Computed values

PBE predicts that In substituting for Zn in Mg2Cu3Zn (R-3m) (1 in 4) (remark: doubtful) has a substitution energy E_sub of 0.5 eV.
PBEsol gives Al₃N₄Sc (#221) (remark: doubtful) a mixing energy relative to ScN and AlN in the Fm3̄m structure of 165.7 meV atom⁻¹.
Measurements on HfSi (Pnma) find a volume of 16.97 Å³/atom (diffraction). PBEsol predicts that FeB-type HfSi has a mean atomic volume of 17 Å³ per atom.
PBEsol predicts that anticotunnite Na₂S(001) (12.5 Å film) has a γ_surf of 0.4 J/m².
PBEsol predicts that the (11-20) surface of ZrRuN2 (R-3m) (5.0 Å film) (remark: doubtful: it includes the strain energy of another functional's geometry) has a γ_surf of 3.2 J/m².
MACE-MPA-0 (machine-learned potential) gives Cd_Mg in CuMgSn (#216) (1 in 8) a substitution energy E_sub of 0.6 eV.
PBE gives Cu_Sn⁰ (next to 3 Au and 3 Cu) in AuCuSn₂ (#187) (32-atom cell) a density of states within about 0.4 eV of the Fermi energy of 0.369 states/eV per atom.
r2SCAN+rVV10 gives Al₂As₅In₃(112̄0) (#160) (6.3 Å film) a valence band maximum below the vacuum level of 5.4 eV.
PBEsol+D3(BJ) predicts that the (110) surface of CaSO4 (F-43m) (6.0 Å film) has an electron affinity χ of 2.1 eV.
PBE predicts that a (0001) film of Pt2Rh (about 14 Å thick ({111} on the underlying cubic axes), with Ni for the outermost Pt) (remark: doubtful) has a net spin moment of 0.6 μB per atom.
HSE06 gives V_Ta⁰ in Na₃S₄Ta (#215) (32-atom cell) a cell spin magnetic moment of 5 Bohr magnetons and a largest atomic spin magnetic moment of 0.750 Bohr magnetons.
PBEsol gives BiCu(101̄0) (#194) (7.5 Å film) an average nearest-neighbor distance of 2.609 angstrom, a slab thickness d between the centres of the outermost atoms of 5.987 angstrom and a min. internuclear distance of 2.483 angstrom.
PBE predicts that Mg_In in Ag₆InSn (#25) (1 in 4) has a lattice parameter a of 3.053 angstrom, a unit-cell parameter b of 9.563 angstrom, a c-axis length of 5.365 angstrom, a mean dopant-site bond length (CN = 12) of 3.027 angstrom and a volumetric strain based on volume per atom of -1.228 %.
PBE predicts that Br₂Cd₃Cl₂F₂ (#69) has a density of 3.760 g cm⁻³, an average nearest-neighbor distance of 2.401 angstrom, a lattice parameter a of 8.576 angstrom, a unit-cell parameter b of 10.78 angstrom, a c-axis length of 11.58 angstrom and a mean bond length at the Br site for 3-fold coordination of 2.814 angstrom.
PW91 predicts that HfSi₂Ti(100) (#31) (7.4 Å film) has an electron work function of 3.8 eV.
PBE predicts that a neutral Cd vacancy in ScCdInO4 (Imma) (28-atom cell) has a cell spin magnetic moment of 1.999 Bohr magnetons and a largest atomic spin magnetic moment of 0.380 Bohr magnetons.
SevenNet-0 (machine-learned potential) gives a neutral O vacancy (site 2 of 4) in HfTiO4 (C2/m) (36-atom cell, from the pure elements) an E_form of 5.4 eV.
r2SCAN gives HfMoN₂(112̄0) (#187) (4.4 Å film) an average nearest-neighbor distance of 2.098 angstrom, a slab thickness d between the centres of the outermost atoms of 2.966 angstrom and a min. internuclear distance of 2.038 angstrom.
PBE predicts that C₄HfMo₂Ti(010) (#12) (7.8 Å film) has an average nearest-neighbor distance of 2.081 angstrom, a slab thickness d between the centres of the outermost atoms of 6.275 angstrom and a min. internuclear distance of 1.990 angstrom.
PBEsol gives InAlSb2 (I-42d) a lattice parameter a of 6.388 angstrom and a c-axis length of 12.48 angstrom.
vdW-DF-cx predicts that a 2D form of PbSe₃Sn (#160) (1 layer) has a density of states within about 0.2 eV of the Fermi energy of 0.363 states/eV per atom.
r2SCAN+D3(BJ) gives CaISbSr(110) (#123) (6.6 Å film) a γ_surf of 0.4 J/m².
r2SCAN0 gives a neutral Al-on-Sc antisite in ScAl2N3 (P-3m1) (36-atom cell) (remark: doubtful) a theoretical max. energy gap near E_F of 4.417 eV.
PBE predicts that a (001)-oriented slab of IIn (about 12 Å thick, with Tl for the outermost In) has an electron affinity χ of 3.4 eV.
WC gives O₄VW(010) (#65) (10.3 Å film) (remark: doubtful: it includes the strain energy of another functional's geometry) a γ_surf of 1.0 J/m².
PBEsol gives a (311)-oriented slab of Pd (about 10 Å thick, with Cu for the outermost Pd) an average nearest-neighbor distance of 2.608 angstrom, a thickness between the outermost atoms of 8.806 angstrom and a separation between a replacement atom and the closest atom in the rest of the thin film of 2.530 angstrom.
PBE predicts that Cd₂MgTe₄Zn (#8) has a min. internuclear distance of 2.682 angstrom.
HSE06@PBE gives BiSbSeTe₂ (#6) a theoretical minimum direct band gap of 0.453 eV.
PBEsol predicts that Se_S⁰ (site 2 of 2) in SSe (#5) (24-atom cell, S-rich) has an E_form of -0.2 eV.
rev-vdW-DF2 gives Ge_Sb⁰ in Ge₂SbScTe₅ (#156) (36-atom cell, from the pure elements) an E_form of 0.0 eV.
optB88-vdW predicts that V_Mo⁰ (site 2 of 2) in MoN (#194) (32-atom cell, N-rich) (remark: doubtful: it includes the strain energy of another functional's geometry) has an E_form of -1.1 eV.
PBE predicts that a neutral C vacancy in Nb2CN (P-3m1) (under +2% of biaxial strain in the (0001) plane, 36-atom cell, from the pure elements) (remark: doubtful: it includes the strain energy of another functional's geometry) has an E_form of 1.3 eV.